Computed values

When Ca3WO6 [P21/c] is calculated with PBE+U, the cell length a is 5.578 angstrom, the b lattice parameter is 5.852 angstrom, the c-axis length is 9.801 angstrom and the beta is 124.45 °. Experiment gives it a = 5.54, b = 5.79 Å (powder XRD, on the paper's own axes). When zinc blende boron phosphide [F-43m] is calculated with LDA, the volume is 11.3 Å3/atom. Experimentally, it has a volume of 11.77 Å³/atom (diffraction). We ran PBE+D3 on EuO [Fm-3m] and found that its volume is 15.7 Å3/atom. Experimentally, EuO (Fm-3m) has a volume of 17.01 Å³/atom (diffraction). We ran optB88-vdW on cubic strontium chloride and found that its cell length a is 6.969 angstrom. As measured, it has a = 6.977 Å (fluorite type).